DFT results

crystal & space group & system & experiment & functional & remark & volume per atom [Å^3/atom] \\
\hline
Zr$_{2}$InS$_{3}$ (zirconium indium sulfide) & P$\bar{3}$m1, #164 & - & - & LDA & - & 20.2 \\
ordered Mg$_{0.4}$Zn$_{0.6}$O & Imm2, #44 & -0.5% isotropic strain within the (010) plane & - & GGA-PBEsol & - & 11.8 \\
Nb$_{2}$SiAs & P6$_{3}$/mmc, #194 & - & - & r²SCAN & - & 17.5 \\
intermetallic Ru$_{5}$Cu$_{2}$Al$_{3}$ & P2/m, #10 & external pressure of 10 GPa & - & PW91 & - & 12.8 \\
intermetallic RbAu$_{5}$ & P6/mmm, #191 & - & volume 21.29 Å³/atom (diffraction) & LDA & - & 21.0 \\
Ba$_{2}$ZrTiO$_{6}$ (barium zirconium titanium oxide) & Fm$\bar{3}$m, #225 & external pressure of 20 GPa & - & LDA & - & 12.1 \\
β-quartz SiO$_{2}$ & - & +2.4% isotropic strain within the (10$\bar{1}$0) plane & unstrained SiO2 (P6222): volume 13.23 Å³/atom (diffraction) & rigid-ion Morse (force field) & - & 14.2 \\
intermetallic Ag$_{4}$PdNiSn$_{2}$ & Pm, #6 & - & - & MACE-MPA-0 (machine-learned potential) & - & 17.8 \\
InGaSn$_{2}$O$_{6}$ (indium gallium tin oxide) & R3, #146 & - & - & SevenNet-0 (machine-learned potential) & - & 13.1 \\
MoCrO$_{3}$S$_{3}$ & Pm, #6 & external pressure of 3 GPa & - & vdW-DF2 & - & 20.0 \\
Hf3C2 & P63/mmc & at 6 GPa & - & r²SCAN & - & 14.5 \\
ordered MoS$_{0.25}$Se$_{1.75}$ & P3m1, #156 & - & - & GFN1-xTB (tight binding) & doubtful: it relaxed to a cell whose proportions differ from the given one's by over 8% & 20.0 \\
ZrNb$_{3}$Si$_{4}$ (zirconium niobium silicide) & Pm, #6 & external pressure of 2 GPa & - & LDA & - & 15.2 \\
ordered ZnS$_{0.5}$Se$_{0.5}$ & P$\bar{4}$m2, #115 & - & - & GGA-PBEsol & - & 20.8 \\
B2 FeCo & - & - & volume 11.66 Å³/atom (diffraction) & SCAN & - & 11.2 \\
trigonal Te & P3121 & - & volume 33.77 Å³/atom (diffraction) & LDA & - & 31.8 \\